Calculated properties

r²SCAN+DMFT at 600 K with a fixed double counting, paramagnetic gives Mo2Mn3Si in P63/mmc (double counting: fixed, bands: r2scan, kelvin: 600) a DMFT spectral gap in the paramagnetic state of 0.0 eV and a maximum persistent local magnetic moment along one axis in the paramagnetic state (DMFT) of 1.00 μB.
PBEsol+DMFT at 600 K with a fixed double counting, paramagnetic gives η-CMn3Mo3 (double counting: fixed, bands: pbesol, kelvin: 600) a DMFT spectral gap in the paramagnetic state of 0.0 eV, a DMFT quasiparticle mass enhancement m*/mb of 1.49, a Sommerfeld constant per formula unit calculated within DMFT of 30.6 mJ/(mol K²), a maximum persistent local magnetic moment along one axis in the paramagnetic state (DMFT) of 0.55 μB and a maximum root-mean-square z component of the instantaneous local moment in DMFT of 2.09 μB.
r²SCAN+U predicts that GdO3Ti in Cmcm has a maximum atomic magnetic moment μ_max of 6.86 μB, a magnetization of 0.00 T and an energy of the lowest non-ferromagnetic order relative to the ferromagnetic state of -30 meV per magnetic atom. When GdO3Ti (Pnma) is measured, the saturation moment per atom is 1.2 μB (single crystal, magnetometry).
r2SCAN predicts that N4Sc2W in Fddd has a net magnetic moment μ of 0.00 μB/atom.
r2SCAN gives Fe3Co3Ir2 in Amm2 a maximum atomic magnetic moment μ_max of 3.18 μB, a magnetization of 1.93 T, an absolute value of the spin polarization at EF of 41 % and an energy of the lowest non-ferromagnetic order relative to the ferromagnetic state of 164 meV per magnetic atom.
r²SCAN+rVV10 predicts that BiMnRhSe4 in P21/m has a mass density of 6.69 g cm⁻³, an E_hull (compound itself excluded from the hull) of 122 meV/atom and a cohesive energy per atom of 3.73 eV atom⁻¹.
r2SCAN gives Os9W (10-10) in P63/mmc a WF of 4.97 eV.
r2SCAN gives Ge3Hf3Nb2 in P63/mcm a volume of 18.1 Å^3/atom.